Calculated properties

As measured, SrSiO3 (C2/c) has a volume of 14.92 Å³/atom (293 K, diffraction). At the DFT (PBEsol) level, cubic perovskite SrSiO3 shows a cell volume per atom of 9.7 Å^3/atom.

According to DFT (PBEsol), Sc4N3 (space group I4/mmm) has a cell volume per atom of 12.8 Å^3/atom.

According to r2SCAN meta-GGA, LuFCl2 (space group C2/c) (at 16 gigapascals) has a cell volume per atom of 16.5 Å^3/atom.

At the r2SCAN meta-GGA level, SrMg2H6 (space group P4/mmm) (at 16 gigapascals) shows a cell volume per atom of 10.0 Å^3/atom.

According to SevenNet-0+D3(BJ) (machine-learned potential), Ba3Ti2O7 (space group I4/mmm) has a cell volume per atom of 14.4 Å^3/atom.

In experiments on Al2Cu (I4/mcm), the volume is 14.96 Å³/atom (diffraction). At the DFT (PBEsol) level, Al2Cu (space group C2/c) shows a cell volume per atom of 14.3 Å^3/atom.

According to r2SCAN+rVV10, SrRhCoAs2 (space group I-4m2) has a cell volume per atom of 18.7 Å^3/atom.

At the r2SCAN meta-GGA level, MgZnO2 (space group P-4m2) (uniaxially strained by +1% along [001]) shows a cell volume per atom of 11.8 Å^3/atom.

At the PET-OMat-S (machine-learned potential) level, YInSc2Te2 (space group P4mm) (biaxial ε∥ = +0.8%, (001) plane) shows a cell volume per atom of 27.1 Å^3/atom.

According to DFT-LDA, La2YO3 (space group P-3m1) (-1.2% biaxial strain in the (0001) plane) has a cell volume per atom of 14.9 Å^3/atom.

At the SCAN+rVV10 level, TaRuAs (space group F-43m) shows a cell volume per atom of 17.1 Å^3/atom.

According to r2SCAN meta-GGA, LiAgB2Te4 (space group I-4) has a cell volume per atom of 23.9 Å^3/atom.

According to PET-MAD-S 1.6 (machine-learned potential), SnGe2 (space group I41/amd) has a cell volume per atom of 27.0 Å^3/atom.

At the DFT (PBEsol) level, Hf2Ge (space group I4/mcm) (uniaxially strained by +3% along [100]) shows a cell volume per atom of 19.1 Å^3/atom.

At the r2SCAN meta-GGA level, Zn5S4Te (space group R3m) shows a cell volume per atom of 21.3 Å^3/atom.

According to r2SCAN+SOC, MgTi5 (space group P-6m2) has a cell volume per atom of 18.0 Å^3/atom.

At the DFT-LDA level, GaAl3As4 (space group P3m1) shows a cell volume per atom of 22.3 Å^3/atom.

According to PET-OMat-S (machine-learned potential), InBPSb (space group P21/m) has a cell volume per atom of 22.2 Å^3/atom.

According to r2SCAN meta-GGA, YCoC (space group P42/mmc) has a cell volume per atom of 15.2 Å^3/atom.

In the lab, SiBr3 (C2/m) at ambient pressure shows a volume of 33.76 Å³/atom (173 K, diffraction). At the r2SCAN+D3(BJ) level, SiBr3 (space group R-3) (at 2 gigapascals) shows a cell volume per atom of 29.0 Å^3/atom.

At the r2SCAN meta-GGA level, Ba2CaSb2 (space group P-3m1) shows a cell volume per atom of 41.4 Å^3/atom.

At the MS0 level, InGa3P3As (space group R3m) (biaxial ε∥ = -1.5%, (0001) plane) shows a cell volume per atom of 21.8 Å^3/atom.

At the N12 level, Mg2Zr2Zn (space group I4/mmm) shows a cell volume per atom of 20.0 Å^3/atom.

At the AM05 level, Y4AsS3 (space group I4/mmm) shows a cell volume per atom of 21.3 Å^3/atom.

At the r2SCAN meta-GGA level, La4Ti4SiGeO18 (space group Cm) shows a cell volume per atom of 12.6 Å^3/atom.

At the r2SCAN meta-GGA level, ScInN2 (space group Cm) shows a cell volume per atom of 14.9 Å^3/atom.

According to vdW-DF2, VReS3Se (space group P3m1) has a cell volume per atom of 20.5 Å^3/atom.

According to HSE12s, EuCuGe3 (space group I4mm) has a cell volume per atom of 20.0 Å^3/atom.

At the GFN1-xTB (tight binding) level, Si2SnGe (space group Cc) (uniaxially strained by -2% along [001]) shows a cell volume per atom of 24.4 Å^3/atom.

At the r2SCAN meta-GGA level, FeMn2CoAl2 (space group I4/mmm) shows a cell volume per atom of 12.9 Å^3/atom.

According to MACE-MPA-0 (machine-learned potential), MgGaNO (space group Pca21) has a cell volume per atom of 12.2 Å^3/atom.

In the lab, unstrained CuBiW2O8 (P1) shows a volume of 13.12 Å³/atom (diffraction). At the DFT (PBEsol) level, CuBiW2O8 (space group P1) (biaxial ε∥ = -0.5%, (001) plane) shows a cell volume per atom of 13.2 Å^3/atom.